Computed values

Within DFT (PBEsol), Ni2GaSi (P4/mmm, no. 123) is found to have a volume per atom of 11.4 Å³ per atom. Within HSE03, Sc2TiZn3 (Cmmm, no. 65) is found to have a net magnetization of 0.19 μB per atom. Within vdW-DF-cx, Hf2ZrS4Se2 (P3m1, no. 156) is found to have an electron effective mass m* of 0.50 m₀. In the lab, unstrained KAgC2 (P4/mmm) shows a highest zone-centre phonon of 1963 cm⁻¹ (Raman). KAgC2 (P4/mmm, no. 123) (-0.75% biaxial strain in the (110) plane) was studied in HSE06 hybrid DFT (remark: without LO-TO splitting), where its highest Γ-point phonon frequency equals 2069 cm⁻¹. Within DFT (PBEsol), Ba3In2O6 (I4/mmm) (-1% biaxial strain in the (110) plane) is found to have a static dielectric constant ε0 of 27.4. Within DFT (PBEsol), MgScAu2 (Fm-3m, no. 225) is found to have a formation energy from the elements of -0.76 eV atom⁻¹. Within AM05, Ag3NbS4 (I-43m) is found to have an electron effective mass m* of 0.92 m₀. Within optB88-vdW, Nb4Ni4SiGe3 (I4mm, no. 107) (+0.75% uniaxial strain along [110]) is found to have a computed band gap Eg of 0.00 eV. InGa3As2Bi2 (Amm2, no. 38) was studied in PET-MAD-S 1.6 (machine-learned potential), where its Voigt–Reuss–Hill shear modulus equals 27.26 GPa, its aggregate Young's modulus Y (VRH) equals 68.82 GPa, its Voigt-Reuss-Hill Poisson ratio ν_VRH equals 0.262, its longitudinal sound velocity vl (polycrystalline) equals 3.625 km s⁻¹, its polycrystalline transverse sound velocity equals 2.058 km s⁻¹ and its θD from elastic constants equals 222.3 K. MgGeP2 (magnesium germanium diphosphide) (P-4m2, no. 115) was studied in DFT (PBEsol), where its lowest Γ-point phonon frequency excluding acoustic modes (imaginary reported as negative) equals 91.05 cm⁻¹, its average κL at 300 K equals 22.68 W/(m K), its basal-plane (⊥ c) lattice thermal conductivity at T = 300 K equals 26.54 W/(m K), its κL,c(300 K) equals 14.95 W/(m K) and its mean κ_lat of the monoisotopic crystal at T = 300 K equals 23.89 W/(m K). NaLiIn2O4 (I-4, no. 82) was studied in SCAN+rVV10, where its electron effective mass m* equals 0.33 m₀. Within optB88-vdW, Ti2S (P-3m1, no. 164) is found to have a formation energy from the elements of -1.04 eV atom⁻¹. Within DFT (PBEsol), Na2PbGeSe4 (Cm) (+0.75% biaxial strain in the (010) plane) is found to have a computed direct band gap of 1.373 eV. Within r2SCAN meta-GGA, CaIr2BP (I4mm, no. 107) is found to have a computed band gap Eg of 0.00 eV. Y2IrAgC (P4/mmm) was studied in rMS-RPBEl, where its electronic DOS in a window of about ±0.4 eV centered on the Fermi energy equals 0.335 states/eV per atom. La4S2TeSeH4 (C2/m, no. 12) (-0.75% biaxial strain in the (010) plane) was studied in HSE06 hybrid DFT, where its computed band gap Eg equals 2.69 eV.